First-principles data

The (11-20) face of LaRbCl4 in R-3m (10.2 Å film) was studied in PBE0@PBE (remark: doubtful), where its theoretical Eg^dir equals 8.348 eV.
The (0001) face of Fe6LiGe4 in R-3m (6.4 Å film) was studied in PBEsol (remark: doubtful), where its magnetic moment per atom equals 1.04 Bohr magnetons per atom.
Within LDA, Pd is found to have a Drude ħω_p (rms average over x, y and z) of 7.700 eV and a ρ × λ (directional average) of 3.939 10⁻¹⁶ Ω m². In experiments on it, the plasma energy is 5.67 eV (from infrared Drude fit, optical).
A (0001) surface slab of Al3La (about 9 Å thick, with In for the outermost Al) was studied in PBE+D3(BJ), where its E_vac − EF equals 3.71 eV.
Within PBE, the (010) face of Mo2W in Fmmm (4.5 Å film) is found to have a mean nearest-neighbour distance of 2.579 Å, a height difference between the highest and lowest nuclei in the film of 2.051 Å and a shortest interatomic contact of 2.573 Å.
A (010) surface slab of Ta2O5 (about 13 Å thick) was studied in HSE03, where its theoretical bandgap energy equals 2.00 eV.
Within r²SCAN+rVV10, the (001) face of pseudobrookite-type Ti2MgO5 (15.2 Å film) (remark: doubtful: it includes the strain energy of another functional's geometry) is found to have a surface energy per unit area of 1.58 J/m2.
Within PBE, the (0001) face of CuAl2 in P-3m1 (6.2 Å film) is found to have a mean nearest-neighbour distance of 2.688 Å, a height difference between the highest and lowest nuclei in the film of 4.238 Å and a shortest interatomic contact of 2.688 Å.
Within r²SCAN, Ru2LaRbO6 in P4/mmm (remark: doubtful) is found to have a highest spin magnetic moment among all atomic sites of 1.429 μ_B.
α-quartz GeO2 in P3221 was studied in rigid-ion Morse (force field), where its mean atomic volume equals 16.6 Å³/atom. Measurements on it find a volume of 13.54 Å³/atom (298 K, diffraction).
The (100) face of In3Mg in I4/mmm (9.2 Å film) was studied in PET-OMat-S (machine-learned potential), where its surface energy per unit area equals 0.41 J/m2.
Within r²SCAN+D3(BJ)-ATM, an O_i^{0} center in C15 Al2Y (48-atom cell) (remark: doubtful: the average over energy may be far from the value at the Fermi level itself, and can even change the other way) is found to have a near-Fermi-level density of states (DOS, window half-width ≈ 0.4 eV) of 0.429 states/eV per atom.
Within PBE+D3(BJ), Ge2CO2 in I-4m2 is found to have a heat of formation of -0.70 eV atom⁻¹.
The (100) face of FeLiAs in P4/nmm (7.6 Å film) was studied in PBE, where its spin polarization near the Fermi level equals -26.69 % and its highest spin magnetic moment among all atomic sites equals 2.123 μ_B.
Within r²SCAN+rVV10, the (10-10) face of wurtzite CdTe (4.0 Å film) (remark: doubtful: it includes the strain energy of another functional's geometry) is found to have a surface energy per unit area of 0.30 J/m2.
The (100) face of TiVO4 in Cmmm (6.5 Å film) was studied in PBE, where its magnetic moment per atom equals 0.17 Bohr magnetons per atom.
A neutral H interstitial in ZnCd3Se4 in P-43m (32-atom cell, from the pure elements) was studied in r²SCAN+rVV10+SOC (remark: doubtful: it includes the strain energy of another functional's geometry), where its ΔEf equals 2.06 eV.
SnIn7Au4 in P-43m was studied in PW91, where its near-Fermi-level density of states (DOS, window half-width ≈ 0.4 eV) equals 0.362 states/eV per atom.
Within PBE, a neutral W vacancy in W2MoGe2Si4 in Imm2 (27-atom cell, from the pure elements) is found to have a ΔEf of 2.56 eV.
Within LDA (VWN), a (111) surface slab of FeNi3 (about 10 Å thick, with Pt for the outermost Ni) is found to have a near-Fermi-level density of states (DOS, window half-width ≈ 0.2 eV) of 0.864 states/eV per atom and a highest spin magnetic moment among all atomic sites of 2.903 μ_B.
Within PBEsol, the (110) face of W (4.5 Å film) is found to have an E_vac − EF of 4.69 eV. When it is measured, the work function is 5.25 eV ((110) face, clean surface before Cs exposure).
Within PBE, the (110) surface of chalcopyrite CuInS2 in I-42d (5.9 Å film) is found to have an electron affinity of 4.31 eV. Experiment gives CuInS2 (chalcopyrite, I-42d) an electron affinity of 4.04 eV.
The (001) face of ordered Hf0.5Ti0.5O2 in P2/c (7.6 Å film) was studied in PBEsol0, where its theoretical bandgap energy equals 4.80 eV. When Hf0.5Ti0.5O2 (orthorhombic, Pbcn) is measured, the optical gap is 3.42 eV (film, as deposited, indirect allowed transition, XPS Hf:Ti 0.48:0.52, optical absorption).
Within GFN1-xTB (tight binding), ordered Ge0.25Si0.75 in Cmcm is found to have a theoretical maximum bandgap in the neighbourhood of the Fermi energy of 0.276 eV and a theoretical ε(lowest unoccupied) − ε(highest occupied) of 0.276 eV.
The (100) surface of Si3GeSn2 in Imm2 (8.2 Å film, hydrogen-capped) was studied in HSE06@PBE, where its electron affinity equals 3.32 eV.
Within PBEsol, a (111) film of Co (about 10 Å thick, with Cu for the outermost Co) is found to have a theoretical bandgap energy of 0.00 eV.
A P_S center (next to 2 Nb and 1 W) in WNbS2Se2 in Cm (1 in 12) was studied in GFN1-xTB (tight binding), where its near-Fermi-level density of states (DOS, window half-width ≈ 0.4 eV) equals 0.673 states/eV per atom.
Within PET-OMat-S (machine-learned potential), the (100) face of ordered TaAs0.5P0.5 in Imm2 (5.0 Å film) is found to have a surface energy per unit area of 2.32 J/m2.
Within RPBE, W2MoO9 in P-3m1 (remark: doubtful: the gap is so narrow that the bands may be inverted) is found to have a directionally averaged hole effective mass (harmonic mean) of 1.656 m0.
A Cu_Cr center in CrTiP in P-62m (1 in 9) was studied in r²SCAN, where its energy of substitution equals 0.57 eV.
A neutral Ta vacancy in TaWC in P3m1 (27-atom cell) was studied in PBE, where its near-Fermi-level density of states (DOS, window half-width ≈ 0.4 eV) equals 0.435 states/eV per atom.
Within PBE, the (110) face of TaVC2 in P4/mmm (8.7 Å film) is found to have an E_vac − EF of 3.80 eV.